Computed values

MgZnGe2O6 (space group C2/c), on the lattice of MgZnSi2O6
functional: DFT (PBEsol)
conduction-band effective mass: 0.33 m0

ordered Mg0.5Zn0.5S0.625Se0.375 (space group R3m)
functional: SevenNet-0 (machine-learned potential)
B_0: 57 GPa

ordered Sc0.25Ga0.5Al0.25N (space group Cmmm)
functional: PET-OMAD-S (machine-learned potential)
B_0: 218 GPa

2H-Ag, (0001) in-plane biaxial strain of -1.2%
functional: GFN1-xTB (tight binding)
lowest optical phonon frequency at Γ (imaginary shown as negative): 60.49 1/cm

NiO (space group R-3m)
functional: DFT (PBE)
B_0: 195 GPa
lab value: bulk modulus 203 GPa (powder, synchrotron x-ray diffraction to 8 GPa)

Na3In (space group I4/mmm), at a pressure of 2 GPa
functional: WC
N(E) within ~0.2 eV of E_F: 0.509 states/eV per atom
avg. Fermi velocity v_F: 6.012 10⁵ m/s

nickeline (NiAs) (space group P63/mmc), -1% biaxial strain in the (10-10) plane
functional: DFT (PBE)
lowest optical phonon frequency at Γ (imaginary shown as negative): 116.1 1/cm

L12 TiAl3
functional: DFT (PBEsol)
volume per atom: 15.4 Å³ per atom

ordered In0.25Ga0.75Se0.75S0.25 (space group P3m1), (0001) in-plane biaxial strain of -2.4%
functional: HSE06@PBE
theoretical energy band gap: 1.99 eV

Li2SrSnS4 (space group I-42m), [100] axis strained uniaxially by +2.4%
functional: r2SCAN meta-GGA
lowest optical phonon frequency at Γ (imaginary shown as negative): 95.87 1/cm
relative permittivity ε_r (electronic contribution, averaged over directions): 4.646
isotropically averaged refractive index n(λ → ∞): 2.155

anatase-type ZrO2 (space group I41/amd)
functional: r2SCAN meta-GGA
ε(0): 15.2
lab value: ZrO2 (phase not stated): static permittivity 25 (gate dielectric)

WRuIr2 (space group Pmm2), [001] axis strained uniaxially by -1%
functional: DFT (PBEsol)
N(E) within ~0.2 eV of E_F: 0.600 states/eV per atom
avg. Fermi velocity v_F: 4.964 10⁵ m/s
E(ε) − E(0): 2.736 meV per atom
uniaxial stress (+ tensile, − compressive): -5.728 GPa